Calculated properties

* barium niobium oxide (BaNb6O16) in Amm2, No. 38: MACE-MPA-0 (machine-learned potential) V/N 13.8 Å3/atom
* Ca2TiO3F2 in P4/nmm, No. 129: DFT (r2SCAN) V/N 12.8 Å3/atom
* InTe2 in P-3m1: MACE-MPA-0 (machine-learned potential) V/N 30.8 Å3/atom
* Sc4RuPd2Zn in R-3m: DFT (r2SCAN) V/N 17.6 Å3/atom
* potassium platinum bromide (K2PtBr6) in P4/mnc, No. 128, +1.5% biaxial strain in the (001) plane: DFT (PBEsol) V/N 30.1 Å3/atom; vs measured: unstrained K2PtBr6 (Fm-3m): volume = 30.80 Å³/atom (diffraction)
* ruthenium germanide (RuGe) in C2/m, No. 12, +1% uniaxial strain along [001]: DFT (PBEsol) V/N 15.0 Å3/atom
* RhCu3Al3 intermetallic in R3m, No. 160: DFT (r2SCAN) V/N 13.3 Å3/atom
* Cd6S2SeTe3 in P3m1, No. 156, -1.6% biaxial strain in the (10-10) plane: hybrid DFT (HSE06) V/N 30.3 Å3/atom
* WPd8 intermetallic in I4/mmm, No. 139: DFT (PBEsol) V/N 14.5 Å3/atom
* RuCrCoGa in F-43m: MACE-MPA-0 (machine-learned potential) V/N 12.7 Å3/atom
* cubic Sc2O3 in Ia-3: DFT (r2SCAN) V/N 12.0 Å3/atom; vs measured: volume = 11.89 Å³/atom (296 K, diffraction)
* Zr4CrS4 in I4/m: DFT (PBEsol) V/N 18.5 Å3/atom
* BiTe2I4 in P-1, No. 2: DFT (LDA) V/N 39.6 Å3/atom
* AgSnZnMnSe4 in C2, No. 5, spins parallel: DFT (r2SCAN) V/N 26.7 Å3/atom
* NpIr2Si2 in P4/nmm, +0.75% uniaxial strain along [001]: hybrid DFT (HSE06) (remark: not the ground state) V/N 16.8 Å3/atom
* Cd3Be2Se4Te in Imm2, No. 44: SevenNet-l3i5+D3(BJ) (machine-learned potential) V/N 23.8 Å3/atom
* YNb2Al4 in I4/mmm: LDA+U V/N 17.9 Å3/atom
* MoCo5 intermetallic in Cmmm, No. 65: DFT (PBEsol) V/N 11.0 Å3/atom
* 1T-NbS2 in P-3m1, +2.4% uniaxial strain along [1-100]: rev-vdW-DF2 V/N 19.2 Å3/atom
* Ta2Sn in I4/mmm: MS-B86bl V/N 18.8 Å3/atom
* copper zinc tin sulfide (Cu2ZnSnS4) in Ama2, No. 40: DFT (r2SCAN) V/N 20.0 Å3/atom; vs measured: Cu2ZnSnS4 (I-4): volume = 20.02 Å³/atom (293 K, diffraction)
* Ta4MoSSe9 in R3m, No. 160, +2.4% biaxial strain in the (0001) plane: r²SCAN+rVV10 V/N 22.4 Å3/atom
* cesium rubidium rhodium oxide (Cs2RbRhO6) in Fm-3m, No. 225, -1% biaxial strain in the (001) plane: SevenNet-0 (machine-learned potential) V/N 21.1 Å3/atom
* Sr2SH2 in I4/mmm, No. 139: PET-MAD-S 1.6 (machine-learned potential) V/N 18.8 Å3/atom